Li2SrGeS4 (I-42m): theory against experiment

Band gap. Calculations give 1.85 eV with LDA, 2.24 eV with OFR2, 2.51 eV with r2SCAN+rVV10, 2.07 eV with PBE, 4.05 eV with GW (G₀W₀@r2SCAN), 1.98 eV with SOGGA, 3.26 eV with TASK, 3.66 eV with GW (G₀W₀@PBE), 3.95 eV with DSH, 3.24 eV with HSE06, 4.27 eV with QSGW with the vertex, 2.56 eV with r2SCAN, 1.97 eV with PBEsol and 4.15 eV with r2SCAN0. In the lab it is 3.75 eV (tetragonal).

Lattice constant c. Calculations give 7.671 Å with PBEsol, 7.857 Å with HSE06 and 7.569 Å with LDA. In the lab it is 7.751 Å (293 K, diffraction).